DFT results

formula & space group & case & functional & remark & result & experiment \\
\hline
CdZn3Te4 & P-43m & holes & HSE06+SOC & - & thermopower S with 1e+18 carriers/cm³ at 600 K 555 uV/K; thermopower S with 1e+19 carriers/cm³ at 600 K 358 uV/K; thermopower S with 1e+20 carriers/cm³ at 600 K 175 uV/K; thermopower S with 1e+21 carriers/cm³ at 600 K 58 uV/K & - \\
Ag1 O8 W2 Y1 & C2/m & - & r2SCAN meta-GGA & - & Ag a-axis RMS displacement at 298 K 0.129 angstrom; square root of the b-axis mean-square displacement of Ag at 298 K 0.245 angstrom; u_rms of Ag along c at 298 K 0.121 angstrom; Y a-axis RMS displacement at 298 K 0.070 angstrom; square root of the b-axis mean-square displacement of Y at 298 K 0.076 angstrom; u_rms of Y along c at 298 K 0.076 angstrom & - \\
Au1 O6 Sm3 & P-1 & n-type conduction & r2SCAN+SOC & - & thermopower S with 1e+18 carriers/cm³ at 300 K -631 uV/K; thermopower S with 1e+19 carriers/cm³ at 300 K -433 uV/K; thermopower S with 1e+20 carriers/cm³ at 300 K -238 uV/K; thermopower S with 1e+21 carriers/cm³ at 300 K -65 uV/K & - \\
LiN3 & C2/m & - & r2SCAN meta-GGA & without LO-TO splitting & highest optical phonon frequency at Γ 2215 cm⁻¹ & highest zone-centre phonon = 2092 cm⁻¹ (infrared-active asymmetric azide stretch) \\
Mg4 N4 Ti1 & P-1 & at 600 K & r2SCAN meta-GGA & - & lattice thermal conductivity along the a axis 6.1 W/(m K); b-axis lattice thermal conductivity 6.3 W/(m K); LTC along the c-axis 6.1 W/(m K) & - \\
lutetium orthothiophosphate (LuPS4) & P2_1/c & - & r2SCAN+rVV10 and r2SCAN & - & frequency of the strongest IR mode 606 cm⁻¹; integrated molar absorption coefficient of the strongest IR band 497 km/mol; combined IR intensity of all vibrational modes 1737 km/mol; maximum polar-mode LO frequency ω_LO 639 cm⁻¹ & - \\
Mn1 O4 Zn3 & Pmn2_1 & - & r2SCAN+U and HSE06 & - & static dielectric constant κ 8.6 & - \\
O8 Si2 V3 & Pc & - & r2SCAN+U & - & energy above hull (E_hull) 26 meV/atom; density ρ 4.25 g/cm^3 & - \\
Cl6 Cs2 Na1 Sm1 & Fm-3m & - & r2SCAN+rVV10 and r2SCAN & - & frequency of the strongest IR mode 262 cm⁻¹; integrated molar absorption coefficient of the strongest IR band 856 km/mol; combined IR intensity of all vibrational modes 1361 km/mol; maximum polar-mode LO frequency ω_LO 298 cm⁻¹ & - \\
Ag3 Se4 V1 & P-43m & - & r2SCAN and r2SCAN+rVV10 & signs depend on the cell's orientation & purely electronic Pockels coefficient r41 -0.38 pm/V & - \\
Na2 Pd1 Se2 & Cmc2_1 & - & HSE06+SOC & - & 900 K intrinsic carrier concentration 1.6e+16 cm^-3 & - \\
Hg3BeSe4 & I-42m & - & HSE06+SOC & - & intrinsic σ/τ along the a axis at 600 K 0.0032 ×10¹⁸ per Ω m s; intrinsic σ/τ along the a axis at 900 K 0.062 ×10¹⁸ per Ω m s; relaxation-time-normalized electrical conductivity of the undoped crystal parallel to the c axis at 600 K 0.0026 ×10¹⁸ per Ω m s; relaxation-time-normalized electrical conductivity of the undoped crystal parallel to the c axis at 900 K 0.053 ×10¹⁸ per Ω m s & - \\
MnGe2O6 & P42/mnm & at 300 K & r2SCAN+U & - & lattice thermal conductivity along the a axis 33 W/(m K); b-axis lattice thermal conductivity 33 W/(m K); LTC along the c-axis 46 W/(m K) & - \\
Mn3 P1 Se8 & R-3m & at 600 K & r2SCAN+rVV10 & - & phonon frequency below which 50% of the heat is carried for a grain size of 100 nm 63 cm⁻¹; phonon frequency below which 90% of the heat is carried for a grain size of 100 nm 120 cm⁻¹ & - \\
MnFeP4O12 & C2/c & at 300 K & r2SCAN+U & - & phonon frequency at which cumulative κ_lat reaches 50% of the total 77 cm⁻¹; phonon frequency at which cumulative κ_lat reaches 90% of the total 295 cm⁻¹ & - \\
pyrite-type nickel diselenide & - & - & r2SCAN meta-GGA & - & E_f -0.33 eV/atom & formation enthalpy = -115.5 kJ/mol (298.15 K, direct reaction calorimetry) \\
AgCuZnSiTe4 & I-4 & electrons & HSE06+SOC & - & (S²σ/τ)_max at T = 300 K 5.5 ×10¹⁰ W/(m K² s); (S²σ/τ)_max at T = 600 K 15 ×10¹⁰ W/(m K² s); (S²σ/τ)_max at T = 900 K 28 ×10¹⁰ W/(m K² s) & - \\
CeSe2S & P21/m & - & r2SCAN+rVV10 & - & theoretical band gap 0.75 eV & - \\
Ba1 Mn1 Se2 & P2_1/c & - & r2SCAN+rVV10 & - & phonon free energy at 50 K 22 meV/atom; phonon free energy at 100 K 16 meV/atom; phonon free energy at 200 K -10 meV/atom; phonon free energy at 298 K -47 meV/atom; phonon free energy at 600 K -206 meV/atom; phonon free energy at 1000 K -476 meV/atom & - \\
Al1 Cu4 In3 Se8 & P1 & - & r2SCAN meta-GGA & signs depend on the cell's orientation & e11 0.00 C m⁻²; e12 -0.08 C m⁻²; e13 0.08 C m⁻²; e14 -0.06 C m⁻²; e15 0.00 C m⁻²; e16 -0.01 C m⁻² & - \\
Ag1 Ga1 Se4 Zn2 & I-42m & p-type carriers & HSE06+SOC & - & peak thermoelectric power factor per relaxation time at 300 K for a thermopower magnitude of 100 μV/K or more 7.6 ×10¹⁰ W/(m K² s) & - \\
Cu3 Ni1 & Cmmm & - & r2SCAN meta-GGA & - & median phonon energy weighted by contribution to the resistivity at 77 K 19 meV & - \\
Ag3 Bi3 S8 Ti1 & R-3m & p-type carriers & r2SCAN+SOC & The undoped crystal's own electrons and holes change the coefficient by 10 μV/K or more up to 10¹⁸ per cm³ at 600 K and up to 10¹⁹ at 900 K, and the second set's often at heavier doping and lower temperature too. Those values hang on the gap, and on giving electrons and holes the same relaxation time. r2SCAN usually makes a gap too narrow. HSE06 gives these bands a gap of 0.89 eV & thermopower S with 1e+18 carriers/cm³ at 900 K 276 uV/K; thermopower S with 1e+19 carriers/cm³ at 900 K 298 uV/K; thermopower S with 1e+20 carriers/cm³ at 900 K 235 uV/K; thermopower S with 1e+21 carriers/cm³ at 900 K 101 uV/K & - \\
Al5 Cu1 Te8 & C2 & at 300 K & r2SCAN+rVV10 & - & lattice thermal conductivity along the a axis within a single 100 nm grain 2.8 W/(m K); b-axis lattice thermal conductivity of a single 100 nm grain 2.8 W/(m K); intragrain lattice thermal conductivity along c for a grain size of 100 nm 2.9 W/(m K) & - \\
Mg6 O8 V1 Zn1 & P4/mmm & - & r2SCAN+U and HSE06 & - & static dielectric constant κ 10.9 & - \\
Au1 Cr1 Se4 & P2/m & at 600 K & r2SCAN meta-GGA & - & phonon frequency at which cumulative κ_lat reaches 50% of the total 52 cm⁻¹; phonon frequency at which cumulative κ_lat reaches 90% of the total 97 cm⁻¹ & - \\
barium hexaselenodiphosphate(IV) (Ba2P2Se6) & P2_1/c & - & r2SCAN+rVV10 & - & phonon free energy at 50 K 31 meV/atom; phonon free energy at 100 K 25 meV/atom; phonon free energy at 200 K 1 meV/atom; phonon free energy at 298 K -34 meV/atom; phonon free energy at 600 K -182 meV/atom; phonon free energy at 1000 K -438 meV/atom & - \\
Cu1 Sn2 Sr1 & Cmcm & - & PBEsol+SOC & - & ρ(300 K) 29.0 uOhm cm & - \\
O4 Pt1 Sn1 & I4_1md & at 600 K & r2SCAN meta-GGA & - & phonon frequency below which 50% of the heat is carried for a grain size of 100 nm 100 cm⁻¹; phonon frequency below which 90% of the heat is carried for a grain size of 100 nm 202 cm⁻¹ & - \\
B2 Ca1 O6 Ti1 & R-3 & n-type conduction & HSE06+SOC & The electrons are so heavy that they may hop rather than move in bands, which the calculation assumes & (S²σ/τ)_max at T = 300 K 20 ×10¹⁰ W/(m K² s); (S²σ/τ)_max at T = 600 K 17 ×10¹⁰ W/(m K² s); (S²σ/τ)_max at T = 900 K 14 ×10¹⁰ W/(m K² s) & - \\
Ba2 Bi1 La1 O6 & C2/m & - & r2SCAN meta-GGA & - & maximum polar-mode LO frequency ω_LO 618 cm⁻¹ & - \\
Ba2 Cu2 Hf1 S5 & C2/m & - & r2SCAN meta-GGA & - & average energy of the polar longitudinal-optic modes 24 meV & - \\